{"formula": "InGeP", "sg": "P63mc", "xc": "BLYP", "remark": "doubtful: it includes the strain energy of another functional's geometry", "enthalpy of formation [eV atom⁻¹]": 0.11}
{"formula": "ZnCu2SiS4", "sg": "Ama2", "xc": "r2SCAN meta-GGA", "enthalpy of formation [eV atom⁻¹]": -0.68}
{"formula": "MnIrZn4", "sg": "C2/m", "xc": "PET-OMat-S (machine-learned potential)", "enthalpy of formation [eV atom⁻¹]": -0.13}
{"formula": "Mg2Y2Rh4SnSi3", "sg": "C2/m", "xc": "r2SCAN meta-GGA", "enthalpy of formation [eV atom⁻¹]": -0.86}
{"formula": "MnCo8Pt2Pd", "sg": "Amm2", "xc": "r2SCAN meta-GGA", "enthalpy of formation [eV atom⁻¹]": -0.11}
{"formula": "MnCo2Al", "sg": "Fm-3m", "xc": "OFR2", "enthalpy of formation [eV atom⁻¹]": -0.41, "measured": "MnCo2Al (alloy, Pm-3m): formation enthalpy -110.4 kJ/mol (298 K, high-temperature direct synthesis calorimetry)"}
{"formula": "Ge3P4", "sg": "P-43m", "xc": "DFT-LDA", "enthalpy of formation [eV atom⁻¹]": 0.04}
{"formula": "Cd4MnPd5", "sg": "P4/mmm", "case": "spins ferromagnetic", "xc": "DFT (PBEsol)", "enthalpy of formation [eV atom⁻¹]": -0.36}
{"formula": "BaGe2Te3", "sg": "P-3m1", "xc": "DFT (PBEsol)", "enthalpy of formation [eV atom⁻¹]": -0.56}
{"formula": "Zn6S5Se", "sg": "P31m", "xc": "r2SCAN meta-GGA", "enthalpy of formation [eV atom⁻¹]": -0.95}
{"formula": "ZnEu2As2", "sg": "P63mc", "xc": "PBE+U", "enthalpy of formation [eV atom⁻¹]": -0.92}
{"formula": "TlNbF8", "sg": "Amm2", "xc": "DFT (PBEsol)", "enthalpy of formation [eV atom⁻¹]": -2.54}
{"formula": "Pt6GeSi2", "sg": "Cmcm", "xc": "AM05", "remark": "doubtful: it includes the strain energy of another functional's geometry", "enthalpy of formation [eV atom⁻¹]": -0.56}
{"formula": "Be4RbP3", "sg": "R-3m", "xc": "DFT (PBEsol)", "enthalpy of formation [eV atom⁻¹]": -0.31}
{"formula": "CoMoSi", "sg": "F-43m", "xc": "HSE06 hybrid DFT", "enthalpy of formation [eV atom⁻¹]": 0.00}
{"formula": "Cs2GeF2Br2Cl2", "sg": "Fmmm", "xc": "PET-MAD-S 1.6 (machine-learned potential)", "enthalpy of formation [eV atom⁻¹]": -2.00}